First-principles data

VPd2 [Immm, no. 71], (051) slab by DFT-r2SCAN -> surface energy 1.90 J/m2
Sn2OS3 [P-3, no. 147] by r2SCAN+rVV10 -> volume 21.0 Å³/atom
InTi2RuO5 [P2_1/m, no. 11] by r2SCAN+U -> formation energy -2.47 eV/atom
CaFeO3 [P21/c] by DFT-HSE06 -> largest atomic moment 3.86 μB, magnetisation 0.88 T [expt.: ordered moment = 3.5 μB (for Fe, the larger of two sites' moments, by neutron diffraction)]
PdB [P2_1/m, no. 11] by DFT-r2SCAN -> density 8.79 g/cm³, energy above competing phases 62 meV/atom, cohesive energy 5.29 eV/atom, states at Fermi level 0.16 per eV per atom
LiPd4Be3 [Im-3m, no. 229] by DFT-r2SCAN -> shear modulus 86.4 GPa, Young's modulus 221 GPa
PrB2O4Cl [P-1, no. 2] by r2SCAN+rVV10 -> shear modulus 41 GPa, Young's modulus 107 GPa
AgAl3O5 [P21/c] by the learned potential PET-MAD, at its own relaxed structure and not DFT's -> volume in a learned potential, at its own relaxed structure 9.87 Å³ per atom, formation energy in a learned potential, at its own relaxed structures -2.761 eV per atom, energy above rivals in a learned potential, at its own relaxed structures 43 meV per atom
In2WN2 [Pmm2] by DFT-r2SCAN -> computed band gap 0.00 eV
Ca2Cu5Co4AuGe4O24 [P222, no. 16] by DFT-r2SCAN -> largest atomic moment 0.58 μB, magnetisation 0.06 T, lead of parallel spins over the best other order 41 meV per magnetic atom
CmSI [P2_1/c, no. 14] by r2SCAN+rVV10 -> volume 29.3 Å³/atom
PaMoO4 [I4_1md, no. 109] by DFT-r2SCAN -> volume 13.7 Å³/atom